We ran SevenNet-0 (machine-learned potential) on Cr2GaC MAX phase (P63/mmc) and found that its bulk modulus B is 145 GPa. As measured, it has a bulk modulus of 188 GPa (MAX phase).

We ran HSE06 on Co4ZnAl3 (P4/mmm) (in the unit cell of Co4ZnGa3) and found that its bulk modulus B is 175 GPa.

When Ga4P3Bi (I-42m) is calculated with r²SCAN, the bulk modulus B is 72 GPa.

We ran r²SCAN on VFeCoAu (Pmmm) (remark: doubtful) and found that its bulk modulus B is 129 GPa.

When TiSiP (P4/nmm) is calculated with r²SCAN, the bulk modulus B is 144 GPa.

When Ti4Co5Al (P4/mmm) is calculated with PET-OMat-S (machine-learned potential), the bulk modulus B is 155 GPa.

When ScPt6Ga (P4/mmm) is calculated with r²SCAN, the bulk modulus B is 229 GPa.

When orthorhombic SnSe (Pnma) is calculated with rev-vdW-DF2, the bulk modulus B is 30 GPa. When SnSe (Pnma) is measured, the bulk modulus is 31.1 GPa (alpha-SnSe, GeS type, orthorhombic Pnma, synchrotron powder XRD in DAC).